{"compound": "2H-barium nickelate", "method": "HSE06", "calculated largest spacing between adjacent energy levels near the Fermi level [eV]": 3.331, "calculated energy gap between occupied and unoccupied states [eV]": 3.331}
{"compound": "Y2MnSe4", "space_group": "No. 141", "system": "gallium substituting for manganese (GaMn), 1 in 4", "method": "HSE06", "remark": "doubtful: the moment doesn't fit the electron count, so bands are partly filled on this k-mesh", "calculated largest spacing between adjacent energy levels near the Fermi level [eV]": 0.813, "calculated energy gap between occupied and unoccupied states [eV]": 0.000, "total spin magnetic moment of the cell [Bohr magnetons]": 14.5, "largest single-site spin moment (m_max) [Bohr magnetons]": 4.516}
{"compound": "α-PbO2-type tin dioxide", "method": "mBEEF", "calculated largest spacing between adjacent energy levels near the Fermi level [eV]": 2.033, "calculated energy gap between occupied and unoccupied states [eV]": 2.033, "observed": "SnO2 (Pbcn): band gap 3.74 eV (film, optical transmission)"}
{"compound": "K2PbHfSe4", "space_group": "No. 10", "method": "LC-ωPBE", "calculated largest spacing between adjacent energy levels near the Fermi level [eV]": 5.939, "calculated energy gap between occupied and unoccupied states [eV]": 5.939}
{"compound": "Cd4Zn4S7Te", "space_group": "No. 6", "system": "neutral missing zinc atom (VZn) (site 2 of 4), 32-atom cell", "method": "r²SCAN+D3(BJ)", "calculated largest spacing between adjacent energy levels near the Fermi level [eV]": 1.428, "calculated energy gap between occupied and unoccupied states [eV]": 0.000}
{"compound": "La2PbI2", "space_group": "No. 164", "system": "neutral antisite lead on the lanthanum sublattice (PbLa), 35-atom cell", "method": "HSE06+D3(BJ)", "calculated largest spacing between adjacent energy levels near the Fermi level [eV]": 0.504, "calculated energy gap between occupied and unoccupied states [eV]": 0.000}
{"compound": "YScInN3", "space_group": "P4/nmm", "system": "neutral Y vacancy, 48-atom cell", "method": "r²SCAN+D3(BJ)-ATM", "calculated largest spacing between adjacent energy levels near the Fermi level [eV]": 0.826, "calculated energy gap between occupied and unoccupied states [eV]": 0.000}
{"compound": "NaCaLuH6", "space_group": "No. 174", "system": "neutral helium interstitial (He_i), 27-atom cell", "method": "HSE06", "calculated largest spacing between adjacent energy levels near the Fermi level [eV]": 4.247, "calculated energy gap between occupied and unoccupied states [eV]": 4.247}
{"compound": "ilmenite-type zinc metatitanate", "system": "gold substituting for zinc (AuZn), 1 in 8", "method": "HSE06", "remark": "doubtful", "calculated largest spacing between adjacent energy levels near the Fermi level [eV]": 1.893, "observed": "undoped ZnTiO3 (R-3): band gap 3.1 eV"}
{"compound": "Al5As3Sb2", "space_group": "No. 160", "method": "GGA-PBEsol", "calculated largest spacing between adjacent energy levels near the Fermi level [eV]": 0.571, "calculated energy gap between occupied and unoccupied states [eV]": 0.571}
{"compound": "NaAg3HfS4", "space_group": "No. 215", "method": "GGA-PBEsol", "calculated largest spacing between adjacent energy levels near the Fermi level [eV]": 1.308, "calculated energy gap between occupied and unoccupied states [eV]": 1.308}
{"compound": "chalcopyrite magnesium germanium phosphide", "system": "lead substituting for germanium (PbGe), 12.5% Pb", "method": "HISS+SOC", "calculated largest spacing between adjacent energy levels near the Fermi level [eV]": 2.365, "calculated energy gap between occupied and unoccupied states [eV]": 2.365, "observed": "undoped MgGeP2 (sphalerite, F-43m): band gap 2.0 eV"}
{"compound": "Sb4Se3Te3", "system": "lead substituting for antimony (PbSb) (site 2 of 4) in a sheet, 1 in 8", "method": "HSE06", "calculated largest spacing between adjacent energy levels near the Fermi level [eV]": 0.777, "calculated energy gap between occupied and unoccupied states [eV]": 0.000}
{"compound": "Zn7S4Se3", "space_group": "No. 146", "method": "PBEsol+D3(BJ)", "calculated largest spacing between adjacent energy levels near the Fermi level [eV]": 1.638, "calculated energy gap between occupied and unoccupied states [eV]": 1.638}
{"compound": "AlSc4N5", "space_group": "No. 166", "method": "mBJ", "calculated largest spacing between adjacent energy levels near the Fermi level [eV]": 1.129, "calculated energy gap between occupied and unoccupied states [eV]": 1.129}
{"compound": "Rb2KRhF6", "space_group": "No. 225", "method": "r²SCAN", "calculated largest spacing between adjacent energy levels near the Fermi level [eV]": 2.821, "calculated energy gap between occupied and unoccupied states [eV]": 2.821}